We ran r2SCAN on HfTi<sub>3</sub>N<sub>2</sub> (Pmn2<sub>1</sub>) and found that its longest distance from Ti to its first shell of neighbours is 2.109 Å.

We ran GW (G0W0 from PBE) on Ga<sub>2</sub>AlP<sub>2</sub>As (P3m1) (-1% uniaxial deformation along [1-100]) and found that its theoretical band gap is 1.91 eV.

We ran PBE+U on Tl<sub>5</sub>CrF<sub>9</sub> (Pmc2<sub>1</sub>) and found that its formation energy is -2.30 eV/atom.

We ran mBJ on MgZnO<sub>2</sub> (P3m1) (biaxial ε<sub>∥</sub> = +1.5%, (0001) plane) and found that its theoretical band gap is 3.43 eV. In experiments on MgZnO2 (alloy, P63mc), the band gap is 4.5 eV (film).

When HoAs (Fm-3m) is calculated with PBE, the density of states within about 0.2 eV of the Fermi level is 8.566 states/eV per atom, the mean Fermi velocity is 0.308 10⁵ m/s, the spin polarisation near the Fermi level is -97.29 % and the largest spin moment on one atom is 3.660 μB.

When MnFeNi (I4mm) is calculated with PBE, the volume is 11.2 Å³/atom.

We ran rev-vdW-DF2 on W<sub>3</sub>MoTe<sub>8</sub> (Pmm2) (biaxial ε<sub>∥</sub> = +3%, (010) plane) and found that its mean in-plane stress, positive in tension is 4.141 GPa.

When a two-dimensional structure of ZnSnBr<sub>6</sub> is calculated with PBE, the electron effective mass is 1.09 m_e.

When CsVBr3 (P63/mmc) is calculated with PBEsol, the formation energy is -1.38 eV/atom.

When TaMoN2 (P3m1) (-1% uniaxial strain along [0001]) is calculated with PBEsol, the density of states within about 0.2 eV of the Fermi level is 0.315 states/eV per atom, the energy relative to the unstrained cell is 2.193 meV/atom and the uniaxial stress, positive in tension is -6.652 GPa.

We ran LDA on YSc<sub>3</sub>InN<sub>5</sub> (R3m) and found that its volume is 11.8 Å³/atom.

We ran r2SCAN on InMnO<sub>3</sub> (P6<sub>3</sub>/mmc) (AFM stacking of FM (0001) layers) and found that its magnetic moment is 0.00 μB/atom.

We ran LDA on ScLaLuAlO<sub>6</sub> (R3) and found that its volume is 11.4 Å³/atom.

We ran WC on Mg<sub>3</sub>ZnO<sub>4</sub> (Pm-3m) and found that its bulk modulus is 165 GPa.

We ran PET-OMat-S (machine-learned potential) on Zr4Ge3Sn (P3m1) (+2.4% biaxial strain in the (0001) plane) and found that its volume is 22.9 Å³/atom.

We ran LDA on monoclinic MnSb<sub>2</sub>S<sub>4</sub> (biaxial ε<sub>∥</sub> = +1.5%, (001) plane) and found that its magnetic moment is 0.71 μB/atom.

We ran PBE+U on Li2MnVF10 (P-1) and found that its largest spin moment on one atom is 2.980 μB.

When WTiSi<sub>2</sub> (Pmc2<sub>1</sub>) is calculated with r2SCAN (remark: doubtful: it includes the strain energy of another functional's geometry), the formation energy is -0.36 eV/atom.

We ran PBEsol on MnFeNiO4 (Imma) (+1.6% uniaxial strain along [100]) and found that its longest distance from Fe to its first shell of neighbours is 1.896 Å and its mean transverse strain is -0.548 %.

We ran rigid-ion Morse (force field) on TiSi<sub>2</sub>O<sub>6</sub> (C222) (under 3 GPa) and found that its volume is 15.1 Å³/atom.

We ran PBEsol on Ge<sub>2</sub>Bi<sub>2</sub>Te<sub>5</sub> (Cm) and found that its formation energy is -0.10 eV/atom. As measured, Ge2Bi2Te5 (P-3m1) has a formation enthalpy of -210 kJ/mol (powder, 298 K, EMF of concentration cells).

When 2H-WSe<sub>2</sub> (biaxial ε<sub>∥</sub> = -1%, (0001) plane) is calculated with r2SCAN+rVV10, the theoretical band gap is 1.16 eV. In experiments on unstrained WSe2 (P63/mmc), the band gap is 1.2 eV (indirect).

When ZrSSe (P-6m2) is calculated with optB88-vdW, the formation energy is -1.44 eV/atom.

When C14 Laves phase Fe<sub>2</sub>Ta is calculated with SevenNet-l3i5 (machine-learned potential), the formation energy is -0.25 eV/atom. In experiments on it, the formation enthalpy is -13.8 kcal/mol (298 K).

When cubic SrF2 (Fm-3m) is calculated with SevenNet-0 (machine-learned potential), the formation energy is -3.92 eV/atom. In experiments on SrF2 (Fm-3m), the formation enthalpy is -1214 kJ/mol (298 K).

We ran PBEsol on TaTi<sub>3</sub>Si<sub>3</sub>Ge (Pm) and found that its density is 6.727 g/cm³, its mean distance to the nearest neighbour is 2.574 Å, its lattice constant a is 4.420 Å, its lattice constant b is 3.579 Å, its lattice constant c is 7.513 Å and its β of the conventional cell is 90.07 °.

When BaTiSe<sub>3</sub> (Amm2) is calculated with WC, the theoretical band gap is 0.00 eV. As measured, BaTiSe3 (P31c) has a band gap of 0.2 eV (lowest absorption edge in polarised infrared transmission).

We ran PBEsol on L12 Ni3Pt (Pm-3m) and found that its density is 13.21 g/cm³, its mean distance to the nearest neighbour is 2.546 Å, its lattice constant a is 3.600 Å and its mean distance from the Ni site to its 12 nearest neighbours is 2.546 Å. In the lab, it shows a = 3.65 Å (L1_2).

We ran GFN1-xTB (tight binding) on 3R-MoSe2 (R3m) (-2% biaxial strain in the (0001) plane) (remark: doubtful: it relaxed to a cell whose proportions differ from the given one's by over 8%) and found that its lowest optical phonon at the zone centre (negative if imaginary) is 135.1 cm⁻¹.

We ran PET-OMat-S+D3(BJ) (machine-learned potential) on Al4TeSeS2 (P3m1, trigonal) and found that its shear modulus (Hill average) is 17.59 GPa, its Young's modulus (Hill average) is 44.24 GPa, its elastic constant C11 is 87.59 GPa, its elastic constant C12 is 22.70 GPa, its elastic constant C13 is 11.38 GPa and its elastic constant C33 is 36.31 GPa.

When AgLi (Pm-3m) (lattice parameters set to AgMg values) is calculated with PBEsol, the density of states within about 0.2 eV of the Fermi level is 0.295 states/eV per atom, the shear modulus (Hill average) is 10.40 GPa and the Young's modulus (Hill average) is 27.20 GPa.

We ran PBEsol on Sr<sub>2</sub>TiNbO<sub>6</sub> (Fm-3m) (+1.5% uniaxial deformation along [110]) and found that its density is 5.485 g/cm³, its mean distance to the nearest neighbour is 2.133 Å, its shortest distance from Nb to its first shell of neighbours is 1.989 Å, its longest distance from Nb to its first shell of neighbours is 2.000 Å and its mean transverse strain is -0.407 %.